Li4NBr (#215) / PET-OMat-S (machine-learned potential) (remark: without LO-TO splitting) / top zone-centre optical mode 735 cm⁻¹
TlBiS2 (#166), at 0.5 GPa / r2SCAN / atomic volume 27.0 Å³ per atom; vs observed: TlBiS2 (R-3m) at ambient pressure: volume = 26.59 Å³/atom (295 K, diffraction)
SnSiO4 (#12), (100) in-plane biaxial strain of -2% / LDA / average electron effective mass 0.54 m_e
Ti2SnO6 (#21) / MACE-MPA-0 (machine-learned potential) (remark: without LO-TO splitting) / top zone-centre optical mode 869 cm⁻¹